Calculated properties

- MoY₂O₂ (space group I4/mmm): rMS-RPBEl formation energy -1.60 eV/atom
- GaNb₂C (space group R3m): PET-MAD-S 1.6 (machine-learned potential) formation energy -0.62 eV/atom
- Zn₂C (space group Fm3̄m): PET-OMat-S (machine-learned potential) formation energy 0.68 eV/atom
- Rh₃PuB₂ (space group P6/mmm): DFT-LDA (remark: doubtful: it includes the strain energy of another functional's geometry) formation energy -0.60 eV/atom
- PtNiTi₆ (space group F4₁32), superlattice period 2 + 2: DFT (PBEsol) formation energy -0.44 eV/atom
- A15 SnNb₃ (space group Pm3̄n): TM (remark: doubtful: it includes the strain energy of another functional's geometry) formation energy -0.31 eV/atom [experiment: NbSn0.3333 (alloy, Pm-3n): formation enthalpy = -21.59 kJ/mol, or -0.1678 eV/atom (298 K, Knudsen effusion mass spectrometry at high temperature)]
- Sr₂SbBr (space group R3̄m): DFT (r2SCAN) formation energy -1.75 eV/atom
- Cu₂ScZrSi₂ (space group Pmn2₁), superlattice period 2 + 2: DFT (PBEsol) formation energy -0.72 eV/atom
- Pd₈PtBa₃ (space group R3̄m): DFT (r2SCAN) formation energy -0.55 eV/atom
- L10 PtV: SevenNet-l3i5 (machine-learned potential) formation energy -0.56 eV/atom
- BGe₂As (space group I4̄2d): DFT (PBEsol) formation energy 0.07 eV/atom
- La2CoNiCu2Si4 (space group P21/m), 2 + 2 superlattice: PET-OMat-S (machine-learned potential) formation energy -0.66 eV/atom